Simulation summary

Compound	Symmetry	Case	Theory	Remark	Result	observed
K₂Pb₂O₃	I2₁3, no. 199	(411) facet	r2SCAN+rVV10	perhaps lowered by a distortion	surface energy 0.58 J/m²	-
Y5Ge6	Cmmm	-	r²SCAN	-	volume 22.3 Å³ per atom	-
Li2MgGeTe4	I-4	-	r²SCAN	-	bulk modulus 27 GPa	-
LaMnSi2	Cmcm	-	r²SCAN	-	shear modulus 62 GPa; Young's modulus 149 GPa	-
Fe6SiB2	Immm	-	PBEsol+DMFT at 600 K with a fixed double counting, paramagnetic	-	paramagnet's gap by DMFT 0.0 eV; mass enhancement by DMFT 2.36; electronic heat capacity coefficient γ by DMFT, per formula unit 91.7 mJ/(mol K²); largest instantaneous local moment along one axis by DMFT 2.08 μB; paramagnet's largest lasting local moment along one axis by DMFT 1.23 μB	-
Cu2GaAlS4	I-4	-	HSE06	-	bulk modulus in HSE06 80 GPa; shear modulus in HSE06 37 GPa; Young's modulus in HSE06 95.5 GPa	-
Y2TeS2	Immm	-	r2SCAN+rVV10	-	density 4.11 g/cm³; energy above competing phases 15 meV/atom; cohesive energy 5.63 eV/atom	-
Y₂Cu₂O₅	Pna2₁, no. 33	-	r2SCAN+U	-	volume 13.1 Å³ per atom	volume = 13.07 Å³/atom (diffraction)
RbIn₄	I4/mmm, no. 139	(100) facet	r²SCAN	-	work function 3.40 eV	-
Ba4Fe4O11	Amm2	-	r²SCAN	-	theoretical band gap 1.03 eV	-
B2 MnZn	Pm3̄m, no. 221	(100) facet	r²SCAN	-	surface energy 1.66 J/m²	-
As16S17	P1	(001) surface	r2SCAN+rVV10	-	surface energy 0.15 J/m²	-